Calculated properties

Formula, Space group, Functional, Result, experimental value
orthorhombic ordered Mg0.5Zn0.5O, "Pna21, No. 33", DFT (r2SCAN), calculated minimum direct band gap 2.68 eV, "Mg0.5Zn0.5O (alloy, P63mc): band gap = 4.5 eV (film)"
hexagonal In2(CN2)3, "P63/mcm, No. 193", hybrid DFT (HSE06), calculated minimum direct band gap 1.79 eV; calculated E_gap with SO coupling 1.76 eV, -
GeSi39C40, P3m1, hybrid DFT (HSE06), calculated minimum direct band gap 3.89 eV, -
orthorhombic Cu3PS4, "Pmn21, No. 31", hybrid DFT (HSE06), calculated minimum direct band gap 2.34 eV, -
wurtzite BeTe, -, hybrid DFT (HSE06), calculated minimum direct band gap 3.56 eV; calculated E_gap with SO coupling 2.57 eV, "BeTe (F-43m): smallest direct gap = 4.1 eV (298 K); BeTe (zinc blende, F-43m): band gap = 2.8 eV (300 K, indirect, optical reflection)"
orthorhombic TiSn3O8, "Pmm2, No. 25", hybrid DFT (HSE06), calculated minimum direct band gap 3.49 eV, -
orthorhombic ScZr2O4N, "Cmcm, No. 63", hybrid DFT (HSE06), calculated minimum direct band gap 4.73 eV, -
orthorhombic PbMg2O4, "Pnma, No. 62", hybrid DFT (HSE06), calculated minimum direct band gap 2.18 eV; calculated E_gap with SO coupling 2.20 eV, -
rhombohedral NaBiSn3(PO4)6, "R3, No. 146", hybrid DFT (HSE06), calculated minimum direct band gap 3.38 eV; calculated E_gap with SO coupling 3.40 eV, -
monoclinic Hf2TiO6, "P21/c, No. 14", hybrid DFT (HSE06), calculated minimum direct band gap 4.85 eV; calculated E_gap with SO coupling 4.80 eV, -
triclinic Hg2Mo3Br8, "P-1, No. 2", hybrid DFT (HSE06), calculated minimum direct band gap 2.78 eV, -
trigonal Sr6Mn2TiGe3O18, "P-3m1, No. 164", hybrid DFT (HSE06), calculated minimum direct band gap 2.84 eV, -
cubic Th3Ni3Sb4, "I-43d, No. 220", hybrid DFT (HSE06), calculated minimum direct band gap 1.19 eV, -
orthorhombic Be3Ga2Si6O18, "C222, No. 21", hybrid DFT (HSE06), calculated minimum direct band gap 6.31 eV, -
triclinic Rb3MnCr4Sb2O14, "P-1, No. 2", hybrid DFT (HSE06), calculated minimum direct band gap 3.63 eV, -
Ca2MoO4, Pbam, hybrid DFT (HSE06), calculated minimum direct band gap 1.92 eV; density ρ 4.51 g/cm^3; decomposition energy ΔEd (compound minus competing phases) 35 meV per atom, -